DFT results

WC run on AsRhF6 in R-3 finished: cell volume per atom = 13.6 Å^3/atom
PBEsol run on CaAgZn2 in R3m finished: lowest optical-branch frequency at the BZ center (negative for an imaginary mode) = 53.89 cm⁻¹, 300 K lattice-scattering resistivity in the basal plane = 12.51 uOhm cm, phonon-limited electrical resistivity ρc at 300 K = 33.87 uOhm cm, electron-phonon coupling constant λ = 0.649, 300 K electron mean free path = 6.744 nm
LDA run on Sn3GeS2Se6 in P3m1, trigonal, -0.8% biaxial strain parallel to (0001) finished: cell volume per atom = 22.9 Å^3/atom
PBEsol run on SrPbN2 in I-42d, tetragonal (remark: without LO-TO splitting) finished: highest-frequency Γ mode without LO–TO splitting = 543 cm⁻¹
PBEsol run on Zn2ZrO4 in Imma, orthorhombic finished: polycrystalline transverse sound velocity = 3.112 km/s, Debye temperature (elastic) = 457.0 K
PBEsol run on MgLaSn in I4/mmm, tetragonal (remark: without LO-TO splitting) finished: highest-frequency Γ mode without LO–TO splitting = 221 cm⁻¹
PBEsol run on K6O2Te in P-31m finished: G_VRH = 6.68 GPa, E_VRH = 17.42 GPa, stiffness matrix element C11 = 25.28 GPa, stiffness matrix element C12 = 11.99 GPa, stiffness matrix element C13 = 9.65 GPa
PET-OMat-S+D3(BJ) (machine-learned potential) run on AlTe in R-3m, started as C2/m finished: energy relative to the R3m phase = 0.14 meV/atom
optB86b-vdW run on SbAsTe3 in Cm (remark: doubtful: it includes the strain energy of another functional's geometry) finished: ΔEf = -0.05 eV per atom
r2SCAN-L run on Ba2FeO3 in Immm, orthorhombic finished: cell volume per atom = 17.1 Å^3/atom
mTASK run on Mg2CdZnTe2Se2 in Pmm2, orthorhombic finished: theoretical lowest direct band-gap energy E_dir = 3.057 eV
PBEsol+DMFT run on Cu3Au-type NbIr3 finished: largest lasting magnetic moment of any d shell in the paramagnetic regime = 0.029 Bohr magnetons, largest unscreened (instantaneous) d-shell local moment = 1.690 Bohr magnetons, mass enhancement m*/m = 1.011
HSE06 run on La3FeSn in P4mm, tetragonal finished: ΔEf = -0.16 eV per atom
PBEsol run on ordered Ge0.5Si2.5N4 in F-43m, cubic, under an applied pressure of 4 GPa finished: lowest optical-branch frequency at the BZ center (negative for an imaginary mode) = 285.5 cm⁻¹, mean phonon thermal conductivity κph at a temperature of 300 K = 90.30 W m-1 K-1, κl,avg (300 K, no isotope scattering) = 96.84 W m-1 K-1
GFN1-xTB (tight binding) run on B3N2P in Imm2, orthorhombic, +1.2% biaxial strain parallel to (100) finished: lowest optical-branch frequency at the BZ center (negative for an imaginary mode) = 351.5 cm⁻¹
PET-OMat-S+D3(BJ) (machine-learned potential) run on S in P3_221, trigonal (remark: doubtful: it relaxed to a cell whose proportions differ from the given one's by over 8%) finished: cell volume per atom = 23.3 Å^3/atom [measured: S (Fddd): volume = 26.15 Å³/atom (293 K, diffraction)]
PBEsol+U run on RbCd2BO3Br2 in R32, rhombohedral, keeping the RbZn2BO3Br2 lattice finished: theoretical VBM–CBM gap = 2.42 eV
HSE06 run on ordered Ba0.75Ca0.25 in Fm-3m, cubic finished: cell volume per atom = 60.5 Å^3/atom
PET-OMat-S+D3(BJ) (machine-learned potential) run on ordered ZnSe0.5Te0.5 in I-42d, tetragonal finished: G_VRH = 23.86 GPa, E_VRH = 62.50 GPa, stiffness matrix element C11 = 74.20 GPa, stiffness matrix element C12 = 44.88 GPa, stiffness matrix element C13 = 45.40 GPa, stiffness matrix element C33 = 72.54 GPa
r2SCAN run on MgZrIrCo in F-43m, +3% biaxial strain in the (110) plane (remark: without LO-TO splitting) finished: highest-frequency Γ mode without LO–TO splitting = 317 cm⁻¹
HSE06 run on CsScS2O8 in P-3m1, trigonal finished: theoretical lowest direct band-gap energy E_dir = 6.261 eV
LDA run on Co2NiMgN in P4/mmm, tetragonal finished: electronic density of states near the Fermi level (within about 0.2 eV) = 1.061 states/eV per atom, spin polarization P close to the Fermi level = -7.73 %, largest local spin magnetic moment μ_spin = 0.579 Bohr magnetons
SevenNet-l3i5 (machine-learned potential) run on BaAuSn3 in I4mm, tetragonal finished: ΔEf = -0.53 eV per atom
PET-OMAD-S (machine-learned potential) run on PtS in P42/mmc finished: stiffness matrix element C44 = 26.37 GPa, Poisson's ratio from the Hill-averaged bulk and shear moduli = 0.399, polycrystalline longitudinal sound velocity = 4.110 km/s, polycrystalline transverse sound velocity = 1.683 km/s, Debye temperature (elastic) = 215.3 K